DFT results

formula & symmetry & theory & remark & result & measured \\
\hline
rhombohedral LaPdGaSn & R3m, rhombohedral & PBEsol & - & resistivity at 300 K 32.3 μΩ cm & - \\
rhombohedral Hf$_{2}$CCd & R3m, rhombohedral & PBEsol & - & lowest optical phonon at the zone centre (negative if imaginary) 68.06 cm⁻¹; resistivity from phonons at 300 K (in the basal plane) 25.48 μΩ cm; resistivity from phonons at 300 K (along c) 108.6 μΩ cm; electron-phonon coupling constant λ 0.467; electrons' mean free path at 300 K 5.286 nm & - \\
cubic CuNbF$_{6}$ & Fm$\bar{3}$m, cubic & vdW-DF-cx & - & volume 17.0 Å³ per atom & - \\
monoclinic Sc$_{2}$SnGeO$_{7}$ & Cm, monoclinic & rigid-ion Morse (force field) & doubtful: it relaxed to a cell whose proportions differ from the given one's by over 8% & highest zone-centre vibration of the computed cell 969.9 cm⁻¹; energy of mixing from Sc2Ge2O7 and Sc2Sn2O7 in the C2/m structure -15.78 meV/atom & - \\
tetragonal RhNi$_{2}$Zn$_{3}$ & P4/mmm, tetragonal & HISS & - & density of states within about 0.2 eV of the Fermi level 0.224 states/eV per atom & - \\
tetragonal ordered Mg$_{0.25}$Zn$_{0.75}$S & P$\bar{4}$m2, tetragonal & evGW0@r2SCAN & - & computed smallest direct gap 4.058 eV & Mg0.25Zn0.75S (alloy, P63mc): band gap 3.95 eV (film, 300 K, optical transmission) \\
Hg4SSe3 & P-4m2 & Stillinger-Weber (force field) & - & bulk modulus 55 GPa & - \\
inverse Heusler Fe$_{2}$CoGa & - & PBEsol & - & density of states within about 0.2 eV of the Fermi level 0.785 states/eV per atom; mean Fermi velocity 2.486 10⁵ m/s; spin polarisation near the Fermi level -34.34 %; largest spin moment on one atom 2.556 μB & - \\